r2SCAN+D3(BJ) predicts that Na2SnTeO6 (No. 146) (remark: doubtful) has a hole mass (harmonic mean over directions) of 5.387 m_e. PBEsol gives Sc2GeS (No. 166) a lowest optical phonon at the zone centre (negative if imaginary) of 189.5 cm⁻¹. PBEsol gives Sc2Au2ZnCu (I4/mmm) a density of states within about 0.4 eV of the Fermi level of 0.314 states/eV per atom, a shear modulus (Hill average) of 50.52 GPa, a Young's modulus (Hill average) of 133.2 GPa, an elastic constant C11 of 226.7 GPa, an elastic constant C12 of 40.29 GPa and an elastic constant C13 of 87.12 GPa. Experimentally, unstrained Ag (P63/mmc) has a volume of 18.04 Å³/atom (diffraction). LDA gives 4H hexagonal elemental silver (ε_biax = +2% in the (0001) plane) a volume of 16 Å³ per atom. HSE06 predicts that CrMo2Os6Si3 (No. 71) (constrained to the CrMo2Fe6Si3 lattice) has a density of states within about 0.4 eV of the Fermi level of 0.418 states/eV per atom, a spin polarisation near the Fermi level of 1.66 % and a largest spin moment on one atom of 2.116 μB. LDA predicts that IrNiSi (P42/mmc) has an elastic constant C33 of 414.0 GPa, an elastic constant C44 of 67.41 GPa, a Poisson's ratio (Hill average) of 0.348, a longitudinal speed of sound in a polycrystal of 5.527 km/s, a transverse speed of sound in a polycrystal of 2.667 km/s and an elastic Debye temperature of 376.8 K. PBEsol gives In3GaAl2P6 (P3m1) (remark: doubtful) a mean electronic relative permittivity of 9.867, a mean lattice thermal conductivity at 300 K of 25.39 W/(m K), a lattice thermal conductivity across the c axis at 300 K of 29.88 W/(m K), a lattice thermal conductivity along the c axis at 300 K of 16.41 W/(m K), a mean lattice thermal conductivity at 300 K with a single isotope of each element of 25.55 W/(m K) and a long-wavelength refractive index (mean over directions) of 3.141. SevenNet-0 (machine-learned potential) gives ordered Mg0.75Hg0.25S0.5Se0.5 (No. 160) a formation energy of -1.0 eV per atom. PBEsol predicts that Ba4Ir2Pt2C3N (No. 69) has a lowest optical phonon at the zone centre (negative if imaginary) of 46.87 cm⁻¹. Measurements on CuAlS2 (I-42d) find a volume of 18.57 Å³/atom (diffraction). LDA predicts that copper aluminum sulfide (No. 156) has a volume of 18 Å³ per atom. rVV10+SOC gives PdGa2S4 (No. 12) a calculated band gap of 0.0 eV. LDA gives Ag6SbAsO8 (No. 195) a density of states within about 0.4 eV of the Fermi level of 0.368 states/eV per atom. PBEsol+SOC predicts that TiTaMg2 (P4/mmm) has a density of states within about 0.2 eV of the Fermi level of 1.054 states/eV per atom, a largest spin moment on one atom of 0.726 μB and a largest orbital moment on one atom, in size of 0.012 μB. HSE06+D3(BJ) predicts that Ge3Ga3Sb3SeS2 (No. 157) (+2% [11-20] uniaxial strain, lateral dimensions fixed) has a lowest optical phonon at the zone centre (negative if imaginary) of 56.01 cm⁻¹. PBEsol gives PtCu3 (No. 65) a volume of 12 Å³ per atom. HSE06 gives chalcopyrite cadmium silicon arsenide (ε_biax = +1% in the (100) plane) a volume of 24 Å³ per atom. r2SCAN gives RbLiTeCl6 (P312) a volume of 31 Å³ per atom. HSE06 predicts that BaRuF6 (No. 166) has a net magnetic moment of 0.2 μB per atom. HSE06 gives BaSr2ZnSi2O8 (P-3m1) (-0.75% biaxial strain in the (11-20) plane) a calculated smallest direct gap of 6.564 eV. r2SCAN predicts that cubic boron arsenide (No. 216) (uniaxially strained by +2% along [001]) has an energy relative to the unstrained cell of 4.458 meV/atom and a uniaxial stress, positive in tension of 5.296 GPa. r2SCAN predicts that ZnAlSbS (No. 160) has a volume of 25 Å³ per atom. Stillinger-Weber (force field) gives Zn5Se4Te (R3m) (remark: without LO-TO splitting) a highest zone-center phonon frequency of 329 cm⁻¹. HSE06 predicts that BaCa2P2 (No. 164) (uniaxially strained by -1.5% along [11-20]) has a calculated band gap of 2.2 eV. LDA gives SnCl3Br (No. 31) (P = 1.5 GPa) a volume of 26 Å³ per atom.